DFT results

The (11-20) surface of InGaAl2P4 (P3m1) (9.8 Å film) was studied in DFT (PBEsol), where its valence band maximum below the vacuum level equals 5.5 eV.
A neutral Li interstitial in HfSi5N8 (I-4) (28-atom cell) was studied in DFT (r2SCAN), where its largest displacement of a host atom equals 0.323 Å.
Within DFT (PBE), the (010) face of ordered W0.5Mo0.5 (Cmme) (8.9 Å thin film) is found to have a workfunction of 4.7 eV.
A Zn-on-Co substitution in CoNiAl2 (P4/mmm) (substituted fraction x = 1/8) was studied in DFT (PBE), where its N(E) within ~0.4 eV of EF equals 0.480 states/eV per atom, its near-EF spin polarization equals -0.09 %, its total magnetization of the cell equals 2.584 μ_B and its highest spin magnetic moment among all atomic sites equals 0.501 μ_B.
The (10-10) face of ordered Sc0.5Al0.5N (R-3m) (4.4 Å thin film) was studied in DFT (PBEsol), where its valence band maximum below the vacuum level equals 3.5 eV.
Within SCAN, the (001) face of B1 lithium bromide (8.1 Å thin film) is found to have a valence band maximum below the vacuum level of 6.9 eV.
Ba4Ti2PtO10 (Cmce) was studied in DFT (PBE), where its a-axis length equals 5.824 Å, its lattice parameter b equals 13.47 Å and its lattice constant c equals 13.28 Å. In experiments on it, a = 5.77, b = 13.33, c = 13.09 Å (on the paper's own axes).
Within DFT (PBE), Mn2FeCo3P3 (Amm2) is found to have a highest spin magnetic moment among all atomic sites of 2.692 μ_B.
α-quartz SiO2 (P3221) was studied in MACE-MPA-0+D3(BJ) (machine-learned potential), where its volume equals 13 Å^3/atom. When it is measured, the volume is 13.03 Å³/atom (diffraction).
Within hybrid DFT (HSE06), the (001) face of Nb2HfO6 (P4_2/mnm) (9.0 Å thin film) (remark: doubtful: the cells may differ in a second way, such as a distortion that only some of them made, so their differences needn't come from the stated change) is found to have a valence band maximum below the vacuum level of 5.2 eV.
InGaMgO4 (R3m) was studied in DFT (LDA), where its volume equals 11 Å^3/atom.
Within DFT (PBEsol), Na2CdSn (P6_3/mmc) is found to have an a-axis length of 4.964 Å and a lattice constant c of 10.01 Å. In the lab, it shows a = 4.99, c = 10.111 Å (diffraction).